{"compound": "InGaAl2P4", "space_group": "P3m1", "method": "DFT-LDA", "ΔHf [eV per atom]": -0.43}
{"compound": "MgZn2", "space_group": "C2/c", "method": "revTPSS", "remark": "doubtful: it includes the strain energy of another functional's geometry", "ΔHf [eV per atom]": -0.01, "lab value": "MgZn2 (P63/mmc): formation enthalpy -0.113 eV/atom (298 K, tin solution calorimetry)"}
{"compound": "SrPbHf2O6", "space_group": "P4/mmm", "method": "SevenNet-0 (machine-learned potential)", "ΔHf [eV per atom]": -2.99}
{"compound": "AuAgIn2Sn6", "space_group": "C2", "method": "r2SCAN meta-GGA", "remark": "doubtful: it includes the strain energy of another functional's geometry", "ΔHf [eV per atom]": 0.03}
{"compound": "rock-salt zinc monosulfide", "method": "DFT (PBEsol)", "ΔHf [eV per atom]": -0.54, "lab value": "ZnS (phase not stated): formation enthalpy -206 kJ/mol (298 K)"}
{"compound": "BaCr2P2O10", "space_group": "Fddd", "method": "PBE+U", "ΔHf [eV per atom]": -2.58}
{"compound": "ordered TiS1.5Se0.5", "space_group": "P3m1", "method": "r2SCAN meta-GGA", "remark": "doubtful: it includes the strain energy of another functional's geometry", "ΔHf [eV per atom]": -1.27}
{"compound": "InGa3TeSe3", "space_group": "P3m1", "method": "DFT-LDA", "remark": "doubtful: it includes the strain energy of another functional's geometry", "ΔHf [eV per atom]": -0.43}